First-principles data

Compound; Symmetry; Case; Method; Remark; Result; experimental value
cadmium silicon arsenide (CdSiAs2); R3m; (11-20)-oriented surface, t_film = 8.2 Å; DFT (PBEsol); -; EA 4.59 eV; CdSiAs2 (chalcopyrite, I-42d): electron affinity = 3.85 eV
hawleyite (cadmium sulfide); -; (110)-oriented surface, t_film = 16.8 Å; PBE+D3(BJ); doubtful: it includes the strain energy of another functional's geometry; E_surf 0.54 J m-2; -
CuAu-ordered AlGaN2; -; -; PET-MAD-S 1.6 (machine-learned potential); -; mixing energy relative to GaN and AlN in the F-43m structure -2.514 meV per atom; -
Co5Pt4Pd; P4/mmm; -; DFT (PBE); -; "near-Fermi-level density of states (DOS, window half-width ≈ 0.4 eV) 1.132 states/eV per atom; spin polarization near the Fermi level -63.51 %; largest atomic spin magnetic moment 1.946 Bohr magnetons"; -
aluminum nitride (AlN); -; (110) slab, ~9 Å thick, outermost Al replaced by Ga; PBE0@PBE; -; computed Eg^dir 2.195 eV; -
MoGeSi (001); Cmcm; t_film = 11.6 Å; DFT (PBE); -; near-Fermi-level density of states (DOS, window half-width ≈ 0.2 eV) 0.595 states/eV per atom; -
HfTiSi4 (010); Amm2; t_film = 5.4 Å; DFT-LDA; -; near-Fermi-level density of states (DOS, window half-width ≈ 0.2 eV) 0.796 states/eV per atom; -
BaSrHfZrO6; I-4; -; BLYP; -; V/N 15.0 Å³ per atom; -
CuPt-ordered Ga2PAs; -; neutral point defect P_Ga (next to 1 Ga and 3 P), 28-atom supercell, elemental reference states; DFT (PBE); -; formation enthalpy 1.96 eV; -
TaNb2CN2; C2; point defect B_C, +2.4% biaxial strain in the (100) plane (indexed on the ordered cell), 1 in 4; DFT-LDA; -; substitutional energy 1.22 eV; -
CsK3Cl4; C2/m; point defect Rb_Cs, on 1 of 4 sublattice sites; DFT (PBE); -; substitutional energy -0.02 eV; -
HfZrW4; F-43m; point defect Ta_W, on 1 of 16 sublattice sites; DFT (PBE); -; "lattice constant a 7.650 Å; average nearest-neighbor distance at the 6-coordinate dopant site 2.729 Å; per-atom volume change ΔV/V0 0.487 %"; -
gallium (Ga); R-3m; (0001)-oriented surface, t_film = 18.4 Å; DFT (PBEsol); -; near-Fermi-level density of states (DOS, window half-width ≈ 0.2 eV) 0.414 states/eV per atom; -
CaFe2PAs (100); I4mm; t_film = 3.9 Å; DFT (PBE); doubtful; E_surf 1.47 J m-2; -
chalcopyrite silver indium sulfide; I-42d; point defect Pt_Ag, on 1 of 8 sublattice sites; r2SCAN meta-GGA; -; computed energy separation between the highest filled and lowest empty states 0.157 eV; -
tin monoxide (SnO); Pnma; freestanding sheet, thickness of 2 layers; DFT-LDA; -; computed bandgap 2.04 eV; SnO (P4/nmm): optical gap = 4.2 eV (nanostructure, 1 layer, electron energy-loss onset)